PBE+D3(BJ) predicts that ordered In0.5Ga0.5S0.25Se0.75 [No. 156] (under uniaxial strain of -3% in the [11-20] direction, other dimensions fixed) has a calculated E_g (direct) of 0.655 eV.
r²SCAN predicts that Ga2AsCl [Pmn21] has a calculated E_g (direct) of 1.378 eV.
HSEsol gives PtSnHfSe6 [No. 156] (remark: doubtful: the step to a band edge, which was taken from another method's bands, may not hold here) a calculated E_g (direct) of 1.385 eV.
GGA-PBE predicts that Ge3Si3N8 [C2] (+3.6% uniaxial strain along [100], other dimensions held) has a calculated E_g (direct) of 2.438 eV.
MS2 gives InAl2BP4 [P3m1] (-0.75% uniaxial strain along [0001]) a calculated E_g (direct) of 0.614 eV.
HSE06@PBE gives ordered Mg0.5Cd0.5S0.5Se0.5 [No. 25] (under uniaxial strain of +1% in the [010] direction, other dimensions fixed) a calculated E_g (direct) of 2.506 eV.
AM05 gives Ga3CdZn2Sc3O12 [No. 8] a calculated E_g (direct) of 2.328 eV.
GGA-PBEsol gives a 2D sheet of BiSb3Se4Te2 a calculated E_g (direct) of 1.061 eV.
HSEsol+SOC gives NaF [Fm-3m] (on the lattice of AgF) a calculated E_g (direct) of 7.521 eV. Experiment gives unstrained NaF (Fm-3m) a band gap of 11.5 eV (approximate value).
HSE06@PBE predicts that α-quartz silica ([0001] axis strained uniaxially by +1.5%) has a calculated E_g (direct) of 7.930 eV. Measurements on unstrained SiO2 (P42/mnm) find an optical gap of 8.75 eV (single crystal, 290 K, optical absorption threshold).
GW (G0W0 from PBE) predicts that AlGaInN3 [No. 156] ((11-20) in-plane biaxial strain of +1.5%) has a calculated E_g (direct) of 2.208 eV.
GGA-PBEsol gives ordered TlBr0.5Cl0.5 [No. 123] a calculated E_g (direct) of 1.578 eV.
HSE03 gives ordered ZnS0.6Se0.2Te0.2 [No. 44] a calculated E_g (direct) of 1.986 eV.
HSEsol gives ScPb2SbO6 [Fm-3m] a calculated E_g (direct) of 4.064 eV.
SCAN gives polar orthorhombic hafnium oxide [No. 29] ((001) in-plane biaxial strain of +3%) a calculated E_g (direct) of 5.009 eV. Experimentally, unstrained HfO2 (phase not stated) has a smallest direct gap of 5.9 eV.
PBE0@PBE predicts that ordered Hf0.25Zr0.75O2 [No. 25] ((010) in-plane biaxial strain of +1.5%) has a calculated E_g (direct) of 6.912 eV.
GGA-PBEsol predicts that ZnBaCO3F2 [No. 176] has a calculated E_g (direct) of 5.033 eV.
GGA-PBEsol gives ordered Y3In0.5Ga0.5N4 [No. 12] a calculated E_g (direct) of 0.840 eV.
GGA-PBEsol predicts that ordered In0.5Ga1.5O3 [No. 146] ((0001) plane strained biaxially by +3%, remaining dimensions unchanged) has a calculated E_g (direct) of 1.974 eV. Experiment gives In0.5Ga1.5O3 (alloy, monoclinic beta-Ga2O3 type (dominant), C2/m) a band gap of 4.55 eV (film).
PBE+D3(BJ) gives GaAuCl4 [No. 12] a calculated E_g (direct) of 1.299 eV.
rev-vdW-DF2 predicts that Ga2ScInO6 [R3] (-3% biaxial strain in the (0001) plane, other dimensions held) has a calculated E_g (direct) of 3.421 eV.
GGA-PBE gives ordered AlP0.5As0.5 [No. 160] ([0001] axis strained uniaxially by +3%) a calculated E_g (direct) of 1.905 eV.
GW (G0W0 from PBEsol) predicts that tetragonal PbTiO3 [P4mm] (+3% uniaxial strain along [100]) has a calculated E_g (direct) of 4.561 eV.
rev-vdW-DF2 predicts that ordered W0.5Mo0.5Te2 [No. 187] ((0001) in-plane biaxial strain of -1.5%) has a calculated E_g (direct) of 1.049 eV.
HSEsol gives niobium nitride [No. 109] a calculated E_g (direct) of 1.145 eV.
HSE06@PBE predicts that SnCa3Se4 [No. 47] has a calculated E_g (direct) of 1.838 eV.
GGA-PBE gives rock-salt CsCl [Fm-3m] (+0.5% uniaxial strain along [111]) a calculated E_g (direct) of 4.774 eV. In the lab, unstrained CsCl (Pm-3m) shows a band gap of 8.3 eV.
HSEsol predicts that Nb2ZnCdS7 [No. 5] has a calculated E_g (direct) of 1.311 eV.
GGA-PBE predicts that Ti2ZrBa3O9 [No. 123] has a calculated E_g (direct) of 1.974 eV.
HSE gives matlockite-type SrFBr [P4/nmm] a calculated E_g (direct) of 6.304 eV.
DFT-LDA gives InGa2Al3As6 [Pm] a calculated E_g (direct) of 0.690 eV.
HSE06@PBE gives AgNa3S2 [No. 72] ((001) in-plane biaxial strain of +0.5%) a calculated E_g (direct) of 3.608 eV.